First-principles data

[PET-MAD-S 1.6+D3(BJ) (machine-learned potential)] ordered Zr0.75Ti0.25S2 (R-3m), P = 3 GPa: mean atomic volume = 20.8 Å³ per atom
[r²SCAN+rVV10] VHf3S4Te4 (P3m1), +3.6% shear strain between [11-20] and [0001]: net spin moment = 0.10 μB/atom
[optB86b-vdW+U] Pt5Gd2Si2 (P4/mmm): calculated bandgap = 0.00 eV
[GGA-PBEsol] rutile SnO2 (P42/mnm), -0.8% uniaxial strain along [110]: mean atomic volume = 12.0 Å³ per atom; vs experiment: unstrained SnO2 (P42/mnm): volume = 11.91 Å³/atom (diffraction)